Relaxed structures from a DFT study of Li on Zr's site in ZrO2 (P42/nmc)

They can include metastable forms and reference structures, such as a clean host or a free molecule. Learned potentials proposed many of the starting structures, and made any amorphous part.

A periodic cell (LiO96Zr47, charge +3, atomic moments summing to 1.7 μB), relaxed in r2SCAN with forces of up to 0.30 eV/Å left:
144
Lattice="0 -7.2017 10.4544 7.2017 -10.8025 0 7.2017 10.8025 0" pbc="T T T"
O 8.082 -6.14 0.135
O 4.542 -6.29 0.235
O 4.443 -2.733 0.184
O 8.03 -2.563 0.178
O 8.039 0.954 0.223
O 11.762 0.951 0.214
O 8.066 4.478 0.228
O 4.439 4.64 0.19
O 8.124 8.067 0.202
O 11.783 -2.621 0.269
O 1.029 0.968 0.521
O 4.314 0.969 0.494
Zr 8.071 -7.89 1.176
Zr 8.038 -4.366 1.234
Zr 0.94 -0.972 1.249
Zr 4.385 -0.973 1.225
Zr 4.474 -4.5 1.263
Zr 11.719 -4.402 1.277
Zr 7.925 -0.793 1.331
Zr 11.704 -0.844 1.282
Zr 8.021 2.718 1.321
Zr 11.671 2.732 1.289
Zr 4.405 2.872 1.261
Zr 8.084 6.278 1.272
O 9.782 -7.679 2.187
O 9.838 -0.849 2.237
O 2.691 -4.55 2.324
O 6.241 -4.369 2.296
O 9.87 -4.399 2.326
O 13.602 -0.574 2.337
O 9.855 2.793 2.309
O 6.308 6.458 2.339
O 6.384 -8.238 2.407
O 2.695 -0.787 2.377
O 6.059 -0.484 2.354
O 6.22 2.676 2.356
O 7.986 -6.124 2.788
O 0.91 -2.618 2.822
O 4.477 -2.635 2.839
O 8.006 -2.546 2.804
O 11.582 0.958 2.802
O 4.541 4.647 2.788
O 4.547 -6.362 2.865
O 11.73 -2.504 2.88
O 8.089 0.948 2.852
O 8.041 4.525 2.866
O 4.203 1.772 3.402
Zr 9.883 -6.143 3.747
Zr 9.843 -2.617 3.822
Zr 6.08 -9.888 3.898
Zr 6.303 -6.411 3.905
Zr 2.675 -6.304 3.903
Zr 2.679 -2.719 3.881
Li 2.933 0.264 3.95
Zr 9.829 0.902 3.886
Zr 6.258 4.47 3.898
O 8.378 -9.735 4.031
Zr 6.263 -2.844 3.952
Zr 13.52 -2.731 3.953
Zr 6.347 0.873 4.047
O 10.776 -8.312 4.342
O 6.608 -11.578 4.943
O 6.5 -4.65 4.918
O 13.429 -4.573 4.936
O 2.773 -4.498 4.943
O 10.017 -4.386 4.89
O 6.468 -0.994 4.892
O 9.909 -0.882 4.929
O 9.93 2.675 4.944
O 6.342 2.753 5.017
O 6.411 -8.145 5.073
O 2.734 -1.151 5.145
O 4.556 -9.929 5.415
O 8.609 -9.684 5.365
O 8.44 -6.438 5.398
O 11.569 -6.366 5.439
O 0.805 -2.829 5.438
O 8.162 -2.752 5.445
O 4.537 -6.344 5.512
O 4.723 -2.814 5.493
O 11.888 -2.635 5.487
O 8.063 0.902 5.452
O 8.184 4.491 5.494
O 4.811 0.756 5.607
Zr 11.701 -4.526 6.446
Zr 8.141 -11.891 6.528
Zr 11.812 -8.192 6.526
Zr 4.434 -8.134 6.536
Zr 8.134 -4.523 6.469
Zr 4.473 -1.013 6.527
Zr 8.049 -0.947 6.494
Zr 8.104 2.689 6.543
Zr 0.896 -4.568 6.559
Zr 4.461 -4.561 6.585
Zr 11.678 -0.915 6.562
Zr 7.964 -7.983 6.683
O 9.907 -8.157 7.329
O 6.295 -11.746 7.549
O 6.332 -4.582 7.538
O 9.909 -4.564 7.532
O 9.878 -0.918 7.548
O 9.915 -11.651 7.644
O 2.689 -8.119 7.569
O 2.67 -4.518 7.559
O 13.489 -4.489 7.558
O 6.298 -0.962 7.574
O 6.342 2.714 7.615
O 6.188 -8.036 7.669
O 8.036 -9.848 7.947
O 8.119 -13.449 8.009
O 4.483 -9.931 8.038
O 8.099 -2.759 8.046
O 8.084 0.876 8.048
O 8.091 -6.37 8.079
O 11.724 -6.328 8.052
O 4.48 -2.738 8.07
O 11.662 -2.703 8.074
O 4.511 0.962 8.139
O 0.889 -6.285 8.19
O 4.449 -6.246 8.214
Zr 9.865 -9.828 9.05
Zr 6.274 -13.449 9.08
Zr 2.665 -9.938 9.092
Zr 6.27 -9.854 9.121
Zr 13.457 -6.268 9.15
Zr 9.952 -6.24 9.1
Zr 6.299 -2.664 9.104
Zr 9.878 -2.705 9.112
Zr 6.304 0.937 9.147
Zr 2.665 -6.233 9.246
Zr 6.279 -6.241 9.163
Zr 2.705 -2.552 9.153
O 6.284 -11.644 10.145
O 9.976 -8.042 10.057
O 2.658 -4.379 10.132
O 6.365 -15.249 10.163
O 9.871 -11.555 10.197
O 2.67 -8.124 10.167
O 6.184 -8.058 10.225
O 13.601 -8.066 10.195
O 6.175 -4.452 10.184
O 9.95 -4.497 10.174
O 6.313 -0.891 10.182
O 9.876 -0.935 10.157

A periodic cell (LiO96Zr47, charge +2, atomic moments summing to 0.9 μB), relaxed in r2SCAN:
144
Lattice="0 -7.2017 10.4544 7.2017 -10.8025 0 7.2017 10.8025 0" pbc="T T T"
O 8.09 -6.162 0.14
O 4.565 -6.314 0.241
O 4.454 -2.749 0.186
O 8.042 -2.581 0.204
O 11.774 -2.636 0.246
O 8.055 0.934 0.212
O 11.758 0.938 0.213
O 8.056 4.47 0.228
O 4.438 4.606 0.181
O 8.119 8.044 0.204
O 1.025 0.936 0.543
O 4.305 0.946 0.502
Zr 8.083 -7.916 1.183
Zr 8.061 -4.382 1.241
Zr 4.406 -0.989 1.225
Zr 4.495 -4.521 1.256
Zr 11.73 -4.424 1.253
Zr 0.938 -0.997 1.252
Zr 11.73 -0.86 1.284
Zr 7.957 -0.813 1.335
Zr 8.06 2.705 1.312
Zr 11.709 2.707 1.304
Zr 4.429 2.85 1.252
Zr 8.113 6.26 1.272
O 9.808 -7.713 2.17
O 9.868 -0.886 2.214
O 2.714 -4.582 2.308
O 6.255 -4.398 2.303
O 9.886 -4.448 2.317
O 6.086 -0.513 2.346
O 6.247 2.644 2.34
O 9.887 2.749 2.3
O 6.327 6.403 2.308
O 6.383 -8.235 2.383
O 2.699 -0.82 2.365
O 13.599 -0.684 2.356
O 8.002 -6.156 2.773
O 0.931 -2.664 2.827
O 4.499 -2.643 2.831
O 8.031 -2.585 2.814
O 11.731 -2.585 2.846
O 8.126 0.921 2.841
O 11.636 0.924 2.815
O 4.559 4.612 2.78
O 4.549 -6.37 2.868
O 8.072 4.497 2.865
O 4.235 1.737 3.409
Zr 9.891 -6.194 3.729
Zr 9.883 -2.648 3.85
Zr 6.314 -6.392 3.881
Zr 2.706 -6.272 3.921
Zr 6.283 -2.827 3.945
Zr 2.713 -2.654 3.9
Zr 13.521 -2.728 3.906
Li 2.758 0.355 3.863
Zr 9.874 0.916 3.877
Zr 6.286 4.484 3.876
Zr 6.141 -9.913 3.962
O 8.249 -9.739 4.01
Zr 6.383 0.88 4.036
O 10.781 -8.368 4.347
O 6.466 -4.64 4.934
O 13.44 -4.556 4.921
O 2.761 -4.453 4.922
O 9.946 -4.453 4.876
O 6.535 -0.996 4.859
O 9.901 -0.878 4.895
O 9.926 2.684 4.937
O 6.342 -11.714 4.961
O 6.371 2.773 4.995
O 6.297 -8.075 5.058
O 2.753 -1.051 5.114
O 4.542 -9.91 5.444
O 8.412 -6.475 5.368
O 11.574 -6.379 5.419
O 0.824 -2.77 5.433
O 8.162 -9.862 5.477
O 4.456 -6.302 5.516
O 4.696 -2.769 5.472
O 8.176 -2.768 5.459
O 11.728 -2.707 5.453
O 8.079 0.92 5.451
O 8.202 4.52 5.507
O 4.909 0.763 5.623
Zr 11.702 -4.553 6.431
Zr 8.134 -11.825 6.496
Zr 11.83 -8.193 6.511
Zr 4.452 -8.111 6.524
Zr 8.157 -4.554 6.45
Zr 4.467 -0.976 6.542
Zr 8.079 -0.943 6.479
Zr 11.722 -0.943 6.515
Zr 8.126 2.711 6.528
Zr 7.979 -8.051 6.623
Zr 0.906 -4.522 6.555
Zr 4.485 -4.529 6.57
O 9.922 -8.218 7.256
O 6.313 -11.716 7.55
O 6.351 -4.565 7.531
O 9.928 -4.566 7.524
O 2.691 -4.49 7.543
O 13.482 -4.516 7.534
O 6.322 -0.968 7.548
O 9.906 -0.917 7.518
O 9.892 -11.68 7.626
O 2.696 -8.095 7.572
O 6.217 -8.047 7.646
O 6.362 2.7 7.606
O 8.104 -13.483 8.018
O 4.494 -9.915 8.045
O 8.054 -9.846 8.007
O 11.722 -6.365 8.047
O 8.104 0.866 8.048
O 8.119 -6.378 8.052
O 8.124 -2.756 8.05
O 4.495 -2.719 8.065
O 11.694 -2.694 8.065
O 4.518 0.906 8.121
O 0.904 -6.272 8.198
O 4.476 -6.242 8.212
Zr 6.297 -13.462 9.089
Zr 2.688 -9.953 9.076
Zr 6.277 -9.866 9.12
Zr 9.884 -9.845 9.062
Zr 6.323 -6.261 9.142
Zr 13.467 -6.289 9.136
Zr 9.951 -6.239 9.096
Zr 6.318 -2.684 9.089
Zr 9.904 -2.708 9.086
Zr 2.7 -2.593 9.131
Zr 6.322 0.909 9.13
Zr 2.692 -6.27 9.233
O 9.968 -8.049 10.024
O 6.378 -15.274 10.149
O 6.292 -11.66 10.147
O 2.655 -4.413 10.111
O 9.891 -0.95 10.142
O 9.88 -11.58 10.185
O 2.676 -8.149 10.161
O 6.194 -8.065 10.213
O 13.596 -8.082 10.189
O 6.188 -4.476 10.165
O 9.933 -4.493 10.159
O 6.294 -0.905 10.153

A periodic cell (LiO40Zr19, charge +3, net moment 2 μB), relaxed in HSE06 with forces of up to 0.13 eV/Å left:
60
Lattice="3.6008 7.2017 -5.2272 3.6008 7.2017 5.2272 7.2017 -3.6008 -5.2272" pbc="T T T"
O 9.982 2.89 -8.028
O 7.928 4.452 -7.682
Zr 9.639 4.556 -6.591
Zr 6.205 4.416 -6.53
O 6.207 6.17 -5.466
O 13.518 9.842 -5.457
O 6.284 2.759 -5.381
O 10.132 2.867 -5.412
O 9.823 6.297 -5.376
O 8.126 1.066 -5.093
O 8.098 4.454 -5.096
O 11.837 7.968 -5.103
O 4.619 8.016 -4.77
O 7.799 8.105 -4.75
Zr 8.077 -0.81 -4.125
Zr 4.471 6.071 -4.032
Zr 7.957 6.2 -3.997
Zr 11.711 9.852 -3.965
Zr 4.555 2.557 -3.906
Zr 8.098 9.931 -3.948
Zr 8.046 2.729 -3.849
Zr 11.462 6.477 -3.716
O 6.235 10.238 -3.161
O 6.367 -1.175 -2.879
O 9.876 2.56 -2.821
O 6.31 2.75 -2.778
O 6.239 6.2 -2.832
O 9.554 6.818 -2.832
O 9.862 9.75 -2.829
O 7.967 0.899 -2.474
O 4.43 4.426 -2.463
O 11.819 8.122 -2.458
O 8.164 11.752 -2.517
O 8.155 4.507 -2.439
O 4.515 0.899 -2.181
O 7.808 8.848 -1.797
Zr 6.254 11.7 -1.529
Li 6.353 7.427 -1.405
Zr 2.621 0.872 -1.286
Zr 6.338 0.884 -1.286
Zr 6.271 4.498 -1.338
Zr 2.767 4.687 -1.276
Zr 9.849 4.396 -1.236
Zr 9.978 8.129 -1.188
O 4.715 8.352 -1.121
O 7.161 9.532 -0.906
O 2.511 2.764 -0.593
O 10.205 6.224 -0.422
O 6.348 2.632 -0.183
O 6.311 6.135 -0.072
O 4.455 4.445 0.134
O 7.924 11.543 0.112
O 8.189 4.461 0.22
O 4.766 8.304 0.182
O 8.572 7.917 0.472
Zr 4.568 6.187 1.302
Zr 7.99 6.219 1.345
O 6.231 9.671 1.826
O 6.257 6.453 2.441
O 4.307 8.204 2.783

A periodic cell (LiO40Zr19, charge +2, net moment 1 μB), relaxed in HSE06 with forces of up to 0.15 eV/Å left:
60
Lattice="3.6008 7.2017 -5.2272 3.6008 7.2017 5.2272 7.2017 -3.6008 -5.2272" pbc="T T T"
O 9.981 2.851 -8.083
O 7.971 4.444 -7.666
Zr 6.237 4.42 -6.572
Zr 9.72 4.54 -6.51
O 9.98 2.718 -5.457
O 6.234 6.163 -5.483
O 13.531 9.856 -5.489
O 6.314 2.764 -5.421
O 9.764 6.373 -5.407
O 8.064 0.993 -5.081
O 11.871 7.961 -5.094
O 8.141 4.463 -5.049
O 4.643 8.019 -4.741
O 7.782 8.12 -4.714
Zr 8.064 -0.828 -4.085
Zr 4.487 6.078 -4.027
Zr 7.976 6.213 -3.991
Zr 11.722 9.85 -3.953
Zr 8.084 9.962 -3.957
Zr 4.573 2.572 -3.908
Zr 8.08 2.702 -3.897
Zr 11.492 6.428 -3.763
O 6.237 10.252 -3.151
O 6.372 -1.15 -2.87
O 9.907 2.599 -2.852
O 9.864 9.752 -2.856
O 6.325 2.751 -2.818
O 6.249 6.224 -2.842
O 9.604 6.763 -2.831
O 8.001 0.929 -2.464
O 4.473 4.442 -2.462
O 8.173 11.745 -2.512
O 8.152 4.511 -2.424
O 11.787 8.122 -2.445
O 4.512 0.916 -2.175
O 7.803 8.848 -1.791
Zr 6.283 11.718 -1.534
Li 6.253 7.507 -1.404
Zr 2.628 0.86 -1.271
Zr 6.35 0.899 -1.307
Zr 9.845 4.404 -1.259
Zr 6.298 4.519 -1.331
Zr 2.755 4.612 -1.344
Zr 9.975 8.109 -1.185
O 4.596 8.311 -1.144
O 7.142 9.526 -0.896
O 2.557 2.752 -0.541
O 10.156 6.203 -0.38
O 6.354 2.634 -0.208
O 6.33 6.177 -0.1
O 4.497 4.467 0.121
O 7.931 11.548 0.118
O 8.174 4.457 0.221
O 4.467 8.208 0.285
O 8.573 7.933 0.49
Zr 4.573 6.234 1.231
Zr 8.025 6.212 1.349
O 6.26 9.761 1.909
O 6.267 6.441 2.412
O 4.359 8.23 2.854

A periodic cell (LiO40Zr19, charge +1), relaxed in HSE06 with forces of up to 0.24 eV/Å left:
60
Lattice="3.6008 7.2017 -5.2272 3.6008 7.2017 5.2272 7.2017 -3.6008 -5.2272" pbc="T T T"
O 9.96 2.863 -8.076
O 7.98 4.531 -7.626
Zr 6.244 4.442 -6.55
Zr 9.714 4.547 -6.496
O 9.964 2.707 -5.453
O 6.261 6.203 -5.482
O 13.518 9.818 -5.483
O 6.32 2.771 -5.445
O 9.776 6.375 -5.42
O 8.037 1.005 -5.08
O 4.397 4.423 -5.07
O 11.893 7.932 -5.089
O 8.15 4.469 -5.01
O 4.601 8.021 -4.767
O 7.795 8.138 -4.746
Zr 8.052 -0.814 -4.113
Zr 4.543 2.592 -4.006
Zr 4.494 6.118 -3.985
Zr 7.958 6.236 -3.984
Zr 11.753 9.817 -3.982
Zr 8.086 2.69 -3.876
Zr 8.127 9.913 -3.867
Zr 11.491 6.408 -3.761
O 6.233 10.247 -3.166
O 6.381 -1.144 -2.881
O 9.914 2.585 -2.852
O 6.3 2.733 -2.853
O 9.599 6.794 -2.874
O 9.952 9.806 -2.878
O 6.251 6.229 -2.838
O 8.017 0.918 -2.451
O 11.784 8.106 -2.457
O 8.177 11.727 -2.484
O 4.459 4.463 -2.429
O 8.14 4.505 -2.389
O 4.502 0.862 -2.201
O 7.853 8.802 -1.845
Zr 6.311 11.598 -1.499
Zr 2.631 0.869 -1.301
Zr 6.339 0.897 -1.338
Zr 6.275 4.523 -1.324
Zr 2.73 4.595 -1.337
Li 6.374 7.674 -1.316
Zr 9.845 4.372 -1.239
Zr 9.902 8.128 -1.223
O 4.58 8.242 -1.17
O 7.116 9.565 -0.859
O 2.485 2.745 -0.567
O 10.143 6.211 -0.417
O 6.378 2.622 -0.231
O 6.334 6.156 -0.103
O 4.484 4.426 0.159
O 8.197 4.446 0.254
O 4.461 8.181 0.27
O 8.578 7.931 0.48
Zr 4.535 6.201 1.224
Zr 8.007 6.219 1.359
O 6.264 9.756 1.915
O 6.224 6.449 2.398
O 4.341 8.245 2.844

A periodic cell (LiO40Zr19, net moment 1 μB), relaxed in HSE06 with forces of up to 0.48 eV/Å left:
60
Lattice="3.6008 7.2017 -5.2272 3.6008 7.2017 5.2272 7.2017 -3.6008 -5.2272" pbc="T T T"
O 9.883 2.632 -8.141
O 8.086 4.479 -7.633
Zr 9.973 4.562 -6.557
Zr 6.362 4.428 -6.54
O 9.92 2.702 -5.527
O 6.306 6.193 -5.497
O 13.49 9.874 -5.512
O 6.333 2.741 -5.432
O 9.785 6.369 -5.416
O 8.014 0.889 -4.964
O 4.349 4.422 -5.013
O 8.138 4.443 -5.002
O 11.856 7.953 -5.016
O 7.797 8.114 -4.581
Zr 7.998 6.174 -3.965
Zr 8.07 -1.038 -3.927
Zr 4.58 2.638 -3.869
Zr 8.124 2.665 -3.903
Zr 4.492 6.216 -3.921
Zr 11.683 9.768 -3.934
Zr 8.096 10 -3.936
Zr 11.48 6.311 -3.802
O 6.246 10.32 -3.13
O 9.984 2.632 -2.895
O 6.273 6.145 -2.857
O 6.281 -0.866 -2.803
O 6.357 2.769 -2.834
O 9.636 6.643 -2.763
O 9.883 9.738 -2.834
O 4.431 8.121 -2.473
O 4.481 4.42 -2.375
O 8.164 4.479 -2.384
O 8.247 11.74 -2.429
O 8.089 1.041 -2.337
O 11.726 8.034 -2.348
O 4.503 1.114 -2.09
O 7.775 8.859 -1.748
Zr 6.383 11.773 -1.499
Li 5.928 7.62 -1.424
Zr 2.648 0.86 -1.279
Zr 6.363 0.902 -1.331
Zr 9.87 4.413 -1.263
Zr 6.31 4.51 -1.294
Zr 2.723 4.555 -1.338
Zr 9.986 8.059 -1.104
O 7.113 9.552 -0.856
O 2.613 2.724 -0.467
O 6.297 2.627 -0.194
O 6.348 6.239 -0.173
O 10.002 6.154 -0.215
O 0.984 0.788 0.23
O 8.094 4.402 0.236
O 4.521 4.528 0.181
O 4.359 8.186 0.253
O 8.533 7.993 0.539
Zr 4.608 6.378 1.191
Zr 8.068 6.189 1.278
O 6.247 9.797 1.924
O 6.328 6.488 2.362
O 4.395 8.23 2.872

A periodic cell (LiO40Zr19, charge +3), relaxed in HSE06 with forces of up to 0.28 eV/Å left:
60
Lattice="3.6008 7.2017 -5.2272 3.6008 7.2017 5.2272 7.2017 -3.6008 -5.2272" pbc="T T T"
O 9.97 2.89 -8.099
O 10.01 5.978 -8.087
O 7.922 4.463 -7.655
Zr 9.632 4.524 -6.588
Zr 6.178 4.39 -6.543
O 10.235 2.856 -5.53
O 6.207 6.148 -5.503
O 13.529 9.847 -5.515
O 6.255 2.765 -5.355
O 9.838 6.264 -5.384
O 8.099 1.067 -5.098
O 8.131 4.413 -5.08
O 11.856 7.963 -5.07
O 7.826 8.089 -4.77
Zr 8.077 -0.814 -4.142
Zr 4.466 6.073 -4.067
Zr 7.951 6.18 -4.017
Zr 11.699 9.839 -3.959
Zr 4.527 2.567 -3.859
Zr 8.058 9.917 -3.916
Zr 7.993 2.704 -3.823
Zr 11.469 6.458 -3.681
O 6.211 10.288 -3.173
O 9.862 2.566 -2.894
O 6.231 6.196 -2.876
O 6.256 2.738 -2.756
O 9.548 6.795 -2.83
O 9.845 9.752 -2.811
O 7.939 0.925 -2.45
O 4.441 4.457 -2.468
O 8.153 11.773 -2.518
O 8.12 4.488 -2.417
O 11.777 8.139 -2.434
O 4.528 0.847 -2.181
O 7.693 8.84 -1.811
Zr 6.237 11.729 -1.546
Li 6.563 7.322 -1.441
Zr 2.616 0.88 -1.318
Zr 6.246 4.471 -1.319
Zr 2.761 4.626 -1.314
Zr 6.322 0.859 -1.244
Zr 9.828 4.417 -1.25
Zr 9.917 8.154 -1.179
O 5.321 8.713 -1.033
O 6.857 9.425 -0.928
O 2.514 2.754 -0.515
O 10.135 6.244 -0.393
O 6.363 2.619 -0.173
O 6.325 6.113 -0.095
O 4.47 4.41 0.131
O 7.87 11.502 0.108
O 8.201 4.448 0.244
O 4.871 8.4 0.185
O 1.006 0.819 0.408
O 8.492 7.948 0.466
Zr 4.571 6.201 1.237
Zr 8.008 6.216 1.35
O 6.252 9.742 2.076
O 6.25 6.483 2.39
O 4.285 8.21 2.755

A periodic cell (LiO40Zr19, charge +3, net moment 2 μB), relaxed in DD-RSH-CAM with forces of up to 0.11 eV/Å left:
60
Lattice="3.6008 7.2017 -5.2272 3.6008 7.2017 5.2272 7.2017 -3.6008 -5.2272" pbc="T T T"
O 9.967 2.883 -8.051
O 9.971 6.019 -8.102
O 7.925 4.465 -7.667
Zr 9.628 4.552 -6.586
Zr 6.208 4.414 -6.519
O 6.215 6.171 -5.476
O 13.529 9.847 -5.48
O 6.286 2.751 -5.39
O 10.133 2.855 -5.438
O 9.83 6.298 -5.383
O 8.117 1.053 -5.085
O 8.108 4.455 -5.075
O 11.833 7.984 -5.084
O 4.622 8.023 -4.764
O 7.808 8.109 -4.741
Zr 8.078 -0.815 -4.121
Zr 4.47 6.084 -4.039
Zr 7.966 6.208 -3.995
Zr 11.703 9.861 -3.965
Zr 4.553 2.561 -3.911
Zr 8.044 2.721 -3.855
Zr 8.097 9.928 -3.939
Zr 11.479 6.488 -3.706
O 6.236 10.246 -3.16
O 9.879 2.559 -2.848
O 6.302 2.755 -2.797
O 6.241 6.195 -2.846
O 9.568 6.809 -2.83
O 9.869 9.754 -2.841
O 7.973 0.91 -2.455
O 4.43 4.44 -2.455
O 8.171 11.75 -2.506
O 8.148 4.498 -2.427
O 11.804 8.124 -2.44
O 4.517 0.903 -2.174
O 7.801 8.849 -1.793
Zr 6.259 11.72 -1.541
Li 6.346 7.409 -1.408
Zr 2.62 0.864 -1.289
Zr 6.339 0.885 -1.284
Zr 6.263 4.49 -1.349
Zr 2.763 4.67 -1.279
Zr 9.849 4.408 -1.244
Zr 9.97 8.127 -1.182
O 4.716 8.343 -1.096
O 7.166 9.536 -0.914
O 2.507 2.755 -0.588
O 10.197 6.228 -0.414
O 6.345 2.638 -0.201
O 6.307 6.118 -0.084
O 4.45 4.43 0.139
O 7.933 11.55 0.123
O 8.202 4.458 0.232
O 4.751 8.291 0.191
O 8.557 7.922 0.476
Zr 4.566 6.163 1.289
Zr 7.996 6.216 1.341
O 6.234 9.693 1.83
O 6.256 6.458 2.415
O 4.314 8.216 2.793

A periodic cell (LiO40Zr19, charge +2, net moment 1 μB), relaxed in DD-RSH-CAM with forces of up to 0.20 eV/Å left:
60
Lattice="3.6008 7.2017 -5.2272 3.6008 7.2017 5.2272 7.2017 -3.6008 -5.2272" pbc="T T T"
O 9.975 2.843 -8.099
O 7.971 4.453 -7.65
Zr 6.236 4.423 -6.572
Zr 9.716 4.543 -6.504
O 9.972 2.712 -5.471
O 6.239 6.165 -5.493
O 13.541 9.858 -5.509
O 6.318 2.764 -5.435
O 9.76 6.377 -5.416
O 8.054 0.99 -5.071
O 11.863 7.972 -5.078
O 8.148 4.464 -5.036
O 4.645 8.018 -4.731
O 7.785 8.12 -4.703
Zr 8.066 -0.831 -4.087
Zr 4.486 6.078 -4.031
Zr 7.98 6.216 -3.989
Zr 11.72 9.853 -3.952
Zr 8.081 9.963 -3.952
Zr 4.575 2.573 -3.917
Zr 8.08 2.701 -3.9
Zr 11.5 6.432 -3.761
O 6.238 10.266 -3.158
O 6.377 -1.15 -2.872
O 9.909 2.597 -2.868
O 6.249 6.212 -2.855
O 9.868 9.76 -2.869
O 6.323 2.752 -2.836
O 9.608 6.753 -2.83
O 8.002 0.94 -2.452
O 4.472 4.442 -2.454
O 8.174 11.75 -2.507
O 8.154 4.507 -2.41
O 11.784 8.117 -2.434
O 4.512 0.924 -2.168
O 7.799 8.845 -1.795
Zr 6.285 11.736 -1.545
Li 6.239 7.493 -1.399
Zr 2.629 0.861 -1.271
Zr 6.349 0.904 -1.306
Zr 9.848 4.413 -1.257
Zr 6.296 4.513 -1.338
Zr 2.755 4.607 -1.348
Zr 9.978 8.106 -1.183
O 4.586 8.295 -1.115
O 7.153 9.523 -0.91
O 2.551 2.751 -0.546
O 10.153 6.205 -0.373
O 6.352 2.64 -0.224
O 6.329 6.16 -0.107
O 4.49 4.463 0.129
O 7.941 11.55 0.123
O 8.186 4.456 0.238
O 4.446 8.198 0.304
O 8.567 7.934 0.491
Zr 4.577 6.225 1.226
Zr 8.03 6.21 1.349
O 6.26 9.769 1.897
O 6.269 6.446 2.397
O 4.362 8.235 2.874

A periodic cell (LiO40Zr19, charge +1), relaxed in DD-RSH-CAM with forces of up to 0.15 eV/Å left:
60
Lattice="3.6008 7.2017 -5.2272 3.6008 7.2017 5.2272 7.2017 -3.6008 -5.2272" pbc="T T T"
O 9.957 2.855 -8.091
O 7.977 4.544 -7.607
Zr 6.24 4.444 -6.552
Zr 9.712 4.553 -6.489
O 9.956 2.7 -5.467
O 6.321 2.774 -5.461
O 6.268 6.203 -5.495
O 13.529 9.817 -5.499
O 9.768 6.382 -5.43
O 8.03 1.001 -5.071
O 4.411 4.424 -5.061
O 11.885 7.934 -5.077
O 8.154 4.469 -4.999
O 4.604 8.019 -4.754
O 7.796 8.14 -4.73
Zr 8.05 -0.816 -4.121
Zr 4.547 2.586 -4.02
Zr 4.496 6.116 -3.988
Zr 7.958 6.236 -3.987
Zr 11.756 9.813 -3.987
Zr 8.082 2.686 -3.88
Zr 8.123 9.921 -3.865
Zr 11.493 6.408 -3.755
O 6.233 10.261 -3.176
O 6.39 -1.141 -2.885
O 9.915 2.582 -2.866
O 6.294 2.732 -2.872
O 6.253 6.22 -2.852
O 9.594 6.782 -2.869
O 9.954 9.81 -2.893
O 8.18 11.73 -2.481
O 8.015 0.931 -2.44
O 4.456 4.469 -2.421
O 8.144 4.495 -2.376
O 11.782 8.096 -2.449
O 4.499 0.862 -2.19
O 7.859 8.818 -1.846
Zr 6.315 11.611 -1.511
Zr 2.627 0.864 -1.302
Zr 6.337 0.901 -1.342
Zr 6.274 4.52 -1.336
Zr 2.727 4.592 -1.339
Li 6.376 7.685 -1.304
Zr 9.846 4.375 -1.233
Zr 9.905 8.125 -1.216
O 4.575 8.231 -1.132
O 7.137 9.58 -0.868
O 2.48 2.742 -0.573
O 10.135 6.208 -0.409
O 6.382 2.624 -0.252
O 6.339 6.145 -0.11
O 4.48 4.425 0.161
O 8.213 4.443 0.275
O 4.438 8.172 0.289
O 8.568 7.927 0.48
Zr 4.537 6.191 1.223
Zr 8.012 6.21 1.365
O 6.263 9.761 1.899
O 6.225 6.453 2.385
O 4.341 8.251 2.865

A periodic cell (LiO40Zr19, net moment 1 μB), relaxed in DD-RSH-CAM with forces of up to 0.26 eV/Å left:
60
Lattice="3.6008 7.2017 -5.2272 3.6008 7.2017 5.2272 7.2017 -3.6008 -5.2272" pbc="T T T"
O 9.88 2.617 -8.159
O 8.09 4.491 -7.612
Zr 6.367 4.428 -6.534
Zr 9.971 4.568 -6.548
O 9.916 2.695 -5.546
O 6.317 6.198 -5.515
O 13.501 9.875 -5.532
O 6.339 2.741 -5.442
O 9.78 6.372 -5.425
O 8.005 0.888 -4.953
O 4.364 4.422 -5.006
O 8.136 4.444 -4.987
O 11.837 7.958 -4.997
O 7.804 8.115 -4.572
Zr 7.995 6.174 -3.966
Zr 8.073 -1.044 -3.929
Zr 4.579 2.633 -3.874
Zr 8.121 2.663 -3.903
Zr 4.485 6.207 -3.927
Zr 11.681 9.766 -3.936
Zr 8.092 10.002 -3.933
Zr 11.475 6.313 -3.793
O 6.244 10.323 -3.137
O 9.987 2.626 -2.909
O 6.269 6.134 -2.873
O 6.29 -0.856 -2.808
O 6.355 2.763 -2.847
O 9.631 6.632 -2.764
O 9.889 9.751 -2.848
O 4.424 8.121 -2.462
O 4.48 4.412 -2.371
O 8.165 4.474 -2.368
O 8.252 11.743 -2.423
O 8.088 1.05 -2.325
O 11.722 8.026 -2.329
O 4.505 1.111 -2.087
O 7.783 8.876 -1.746
Zr 6.387 11.782 -1.511
Li 5.922 7.609 -1.431
Zr 2.647 0.865 -1.282
Zr 6.36 0.908 -1.327
Zr 9.87 4.42 -1.26
Zr 2.726 4.55 -1.346
Zr 6.307 4.504 -1.3
Zr 9.989 8.053 -1.095
O 7.133 9.559 -0.868
O 2.611 2.723 -0.478
O 6.294 2.633 -0.205
O 10.005 6.15 -0.212
O 6.345 6.233 -0.183
O 0.992 0.784 0.243
O 4.513 4.526 0.189
O 8.102 4.406 0.256
O 4.345 8.183 0.27
O 8.526 7.988 0.542
Zr 4.61 6.374 1.188
Zr 8.072 6.194 1.29
O 6.244 9.796 1.907
O 6.327 6.499 2.347
O 4.393 8.237 2.889
